{"compound": "HfZrN₂", "space_group": "P3m1", "method": "DFT-PBEsol", "cell volume per atom [Å³ per atom]": 11.6}
{"compound": "tetragonal WO₃", "space_group": "P4/nmm", "method": "WC", "cell volume per atom [Å³ per atom]": 14.0, "experiment": "volume = 13.83 Å³/atom (diffraction)"}
{"compound": "Cu₂PbZrS₄", "space_group": "Pm", "method": "PET-OMat-S (machine-learned potential)", "cell volume per atom [Å³ per atom]": 20.3}
{"compound": "TiTa", "space_group": "Cmmm", "method": "PET-OMAD-S (machine-learned potential)", "cell volume per atom [Å³ per atom]": 17.0}
{"compound": "CaPdCl₆", "space_group": "R3̄", "method": "RPBE", "cell volume per atom [Å³ per atom]": 26.1}
{"compound": "K₂TaNbO₆", "space_group": "Pm", "system": "-3% (001) biaxial strain", "method": "PET-MAD-S 1.6+D3(BJ) (machine-learned potential)", "cell volume per atom [Å³ per atom]": 12.6}
{"compound": "ZrPbGeSiO₈", "space_group": "P2", "method": "DFT-PBE", "cell volume per atom [Å³ per atom]": 11.1}
{"compound": "HfTiO₄", "space_group": "P4̄2₁m", "method": "PET-OMat-S+D3(BJ) (machine-learned potential)", "cell volume per atom [Å³ per atom]": 11.5}